Calculated properties

| crystal | space group | functional | theoretical bandgap energy [eV] | measured |
|---|---|---|---|---|
| GdAl | Pbcm | r2SCAN meta-GGA | 0.00 | - |
| LiGdAg15In15Se16S16 | P2 | HSE06 hybrid DFT | 1.42 | - |
| cubic AgGa₃Te₅ | P2₁3 | r2SCAN+rVV10 | 1.16 | - |
| Mg2CdS3 | C2/m | HSE06 hybrid DFT | 2.66 | - |
| YHf2O5Cl | P21/c | HSE06 hybrid DFT | 5.59 | - |
| cubic Mn₄SiSe₈ | F4̄3m | r2SCAN meta-GGA | 0.00 | - |
| orthorhombic CsIrPtSiAs | C222₁ | r2SCAN meta-GGA | 0.00 | - |
| monoclinic Ti₇Rh₁₀Ga₃ | Cm | r2SCAN meta-GGA | 0.00 | - |
| orthorhombic Ag₂MoO₄ (silver(I) molybdate) | Fddd | DD-r2SCANH with spin-orbit coupling | 3.72 | Ag2MoO4 (Fd-3m): optical gap = 3.38 eV (the highest of five samples, the lowest being 3.30 eV, at an unstated temperature, by diffuse reflectance, on a powder) |
| KVO3·H2O | Pna21 | GW (G0W0@r2SCAN) | 5.62 | - |
| orthorhombic BaCl2 | Pnma | r2SCAN+rVV10 | 5.44 | - |
| trigonal Na₂ThP₂ | P3̄m1 | r2SCAN meta-GGA | 1.73 | - |